First-principles data

Crystal; Symmetry; Case; Method; Remark; Result; experimental value
Cu₇Cd; Fm3̄m, no. 225; -; DFT-r2SCAN; -; electronic density of states near the Fermi level (within about 0.2 eV) 0.299 states/eV per atom; -
UPdSb₂; P4/nmm, no. 129; biaxially strained by +3% in the (001) plane; DFT-r2SCAN; -; magnetic moment 0.0 Bohr magnetons per atom; -
YInCl₆; C2/c, no. 15; -; HSE06+D3(BJ); -; calculated band gap 5.2 eV; -
MgLa₂TiO₆; R3̄, no. 148; -; TM; -; volume 12 Å³/atom; MgLa2TiO6 (P21/c): volume = 12.10 Å³/atom (diffraction)
BaSrMg₂Si₂; P4mm, no. 99; [100] axis strained uniaxially by -2.4%; SCAN; -; calculated band gap 0.0 eV; -
La₂GaAl₂Sb; P6̄m2, no. 187; -; PET-MAD-S 1.6 (machine-learned potential); -; "elastic tensor component C44 39.64 GPa; Voigt-Reuss-Hill Poisson ratio ν_VRH 0.292; longitudinal sound velocity v_l (polycrystalline) 4.417 km s⁻¹; transverse acoustic velocity v_T in polycrystalline form 2.393 km s⁻¹; Debye temperature from elastic constants 269.6 K"; -
cubic CaMn₇O₁₂; -; -; DFT-r2SCAN; not the ground state; "electronic density of states near the Fermi level (within about 0.4 eV) 0.149 states/eV per atom; near-E_F spin polarization 99.91 %; maximum local spin moment 3.858 μ_B"; -
Cs₂PdO₂; Immm, no. 71; -; DFT-PBEsol; -; compression modulus 58 GPa; -